[PBE] Co2SiO4 [Fd-3m], -1% uniaxial strain along [001]: volume per atom = 9.7 Å³/atom; vs experiment: unstrained Co2SiO4 (Pnma): volume 10.57 Å³/atom (diffraction)
[LDA] platinum ruthenium nickel silicide PtRuNi2Si4 [#6] (remark: doubtful: it includes the strain energy of another functional's geometry): formation energy = -0.64 eV atom⁻¹
[WC] CuGaO2 [R-3m], on the lattice of CuAlO2: theoretical direct band gap = 2.133 eV; vs experiment: unstrained CuGaO2 (Pna21): band gap 1.47 eV (powder, diffuse reflectance absorption edge)
[GFN1-xTB (tight binding)] ordered Ge0.2Si0.8C [#160]: conduction-band effective mass = 0.58 m₀